DFT results

Formula	Symmetry	Case	Functional	Remark	Result	observed
Cu12Sn2SiGe	Fmm2	-	DFT-PBE	-	enthalpy of formation 0.00 eV per atom	-
dhcp Ag	-	neutral Ag self-interstitial (Ag_i), periodic cell with 36 atoms	DFT-PBEsol	doubtful	density of states N(E) averaged over approximately EF ± 0.4 eV 0.251 states/eV per atom	-
ordered WS1.5Se0.5	Cm, monoclinic	2D slab, number of layers: 1	PBE+D3(BJ)	-	calculated minimum direct band gap 1.821 eV	-
InScO3	C2/m	(100) surface, 17.2 Å film	DFT (LDA)	-	ionization energy 6.33 eV	-
Cd5S3SeTe	R3m	(11-20) surface, 4.2 Å film	DFT-PBEsol	-	γ_surf 0.28 J/m²	-
Zn2SnSiN4	Pc, monoclinic	-	PET-MAD-S 1.6 (machine-learned potential)	-	B0 170 GPa	-
ThOs2Si2	I4/mmm	-	PET-OMat-S (machine-learned potential)	-	atomic volume 17.6 Å³/atom	-
ordered PbS0.6Se0.4 (010)	Immm, orthorhombic	12.2 Å thick film	PW91	-	ionization energy 4.51 eV	-
ScZrCu2	P4/mmm	(110) surface, 6.8 Å film	DFT-PBEsol	-	work function Φ 3.68 eV	-
CrSi2-type TaGe2 (0001)	-	13.6 Å thick film	DFT-PBE	-	work function Φ 4.37 eV	-
Pb6C4SnGe	C2, monoclinic	-	PET-OMat-S (machine-learned potential)	-	enthalpy of formation 1.17 eV per atom	-
TiNbSi4	P21/m	-	DFT-PBEsol	-	atomic volume 14.3 Å³/atom	-
CoNiBr4	P2/m, monoclinic	2D slab, number of layers: 1	rev-vdW-DF2	-	enthalpy of formation -0.49 eV per atom	-
ordered PbSe0.2Te0.8 (100)	C2/m, monoclinic	19.8 Å thick film	hybrid DFT (HSE06)	-	calculated band gap 1.23 eV	-
ZrSeTe	P-6m2, hexagonal	substitutional As impurity at the Te site (AsTe), 25% As doping	MS2	doubtful: the average over energy may be far from the value at the Fermi level itself, and can even change the other way	density of states N(E) averaged over approximately EF ± 0.4 eV 0.487 states/eV per atom	-
LiVO2 (11-20)	R-3m, rhombohedral	8.3 Å thick film	PW91	doubtful: it includes the strain energy of another functional's geometry	γ_surf 0.98 J/m²	-
Cu2HgI4	P-42m, tetragonal	-	PET-OMat-S (machine-learned potential)	-	atomic volume 34.6 Å³/atom	volume 32.40 Å³/atom (diffraction)
IrCu2Al3	C2/m	Ge substituting for Al (14-fold site), 1 in 12	DFT (r2SCAN)	doubtful: it includes the strain energy of another functional's geometry	substitution energy E_sub 1.85 eV	-
Ga2AlP2As (010)	Imm2, orthorhombic	5.9 Å thick film	DFT-PBEsol	-	ionization energy 5.32 eV	-
VNbC2 (10-10)	R-3m, rhombohedral	5.3 Å thick film	DFT-PBEsol	-	density of states N(E) averaged over approximately EF ± 0.2 eV 0.495 states/eV per atom	-
Ni3In2S2	R-3m	neutral In vacancy (6-fold site), 28-atom cell	DFT-PBE	-	density of states N(E) averaged over approximately EF ± 0.4 eV 0.507 states/eV per atom	-
LuNi4Sn	F-43m	neutral Lu vacancy, 24-atom cell, from the pure elements	PET-OMat-S (machine-learned potential)	-	formation energy E_f 2.49 eV	-
thortveitite-type Lu2Si2O7 (110)	-	16.0 Å thick film	DFT-PBE	-	average nearest-neighbor distance 1.744 Å; film thickness (nucleus to nucleus) 14.97 Å; smallest interatomic separation 1.627 Å	-
Ti3CN2 (100)	C2/m, monoclinic	13.5 Å thick film	DFT-PBEsol	-	work function Φ 3.67 eV	-
ordered Ga0.5Al1.5O3	R3, rhombohedral	neutral Ga vacancy (VGa), periodic cell with 40 atoms	mBJ	-	M_tot per cell 3 μB; largest on-site spin moment 0.717 μB	-
S phase (MgCuAl2)	-	(001) slab, 10.7 Å thick film	DFT-PBE	-	density of states N(E) averaged over approximately EF ± 0.2 eV 0.479 states/eV per atom	-
GeSiO4	C2221	(110) surface, 5.1 Å film	DFT (LDA)	doubtful: it includes the strain energy of another functional's geometry	γ_surf 0.65 J/m²	-
In2O3	C2/m, monoclinic	-	rev-vdW-DF2	-	calculated band gap 0.93 eV	In2O3 (Ia-3): band gap 2.72 eV (single crystal, indirect, optical absorption)
CuAl6 (100)	C2/m, monoclinic	4.4 Å thick film	EAM (force field)	-	γ_surf 1.14 J/m²	-
3C-SiC (110)	F-43m, cubic	d_slab = 9.3 Å, hydrogen termination	DFT-PBE	-	electron affinity (EA) 3.07 eV	-
MgZn3CdO5	Cm, monoclinic	-	PBE+D3(BJ)	doubtful: it includes the strain energy of another functional's geometry	enthalpy of formation -1.57 eV per atom	-
CaB6 (110)	Pm-3m, cubic	5.9 Å thick film	DFT (LDA)	doubtful	work function Φ 5.35 eV	CaB6 (Pm-3m): work function 2.86 eV (thermionic emitter)